Simulation summary

revPBE+D3 run on zero-dimensional perovskite tetracesium lead hexabromide [R-3c] finished: length of lattice vector a = 13.881 Å, unit-cell edge length c = 17.530 Å [measured: a = 13.719, c = 17.308 Å (trigonal zero-dimensional halide, powder, 298 K, hexagonal setting, synchrotron XRD)]
PBE run on RhGe (rhodium germanide) [Pnma] finished: length of lattice vector a = 5.720 Å, b = 3.334 Å, unit-cell edge length c = 6.496 Å [measured: a = 5.7, b = 3.25, c = 6.48 Å (diffraction, on the paper's own axes)]
B3LYP run on CsErZnSe3 [Cmcm] finished: length of lattice vector a = 4.220 Å, b = 16.494 Å, unit-cell edge length c = 11.089 Å [measured: a = 4.117, b = 15.816, c = 10.857 Å (153 K, diffraction, on the paper's own axes)]
r2SCAN0 run on Sb2O3 (antimony trioxide) [Fd-3m] finished: length of lattice vector a = 11.283 Å [measured: a = 11.14 Å (senarmontite)]
SCAN run on rock-salt calcium telluride finished: length of lattice vector a = 6.377 Å [measured: a = 6.363 Å (powder, X-ray diffraction)]
r2SCAN run on skutterudite CeOs4P12 finished: length of lattice vector a = 8.090 Å [measured: a = 8.063 Å (filled skutterudite, LaFe4P12 type)]
RPBE run on HgCl2 (mercuric chloride) [Pnma] (remark: it relaxed far from the starting structure) finished: length of lattice vector a = 14.631 Å, b = 7.769 Å, unit-cell edge length c = 5.133 Å [measured: a = 12.735, b = 5.963, c = 4.325 Å (diffraction, on the paper's own axes)]
HSE06+D3 run on MgAgAs-type ErPdSb finished: length of lattice vector a = 6.404 Å [measured: a = 6.472 Å (single crystal, single-crystal X-ray diffraction)]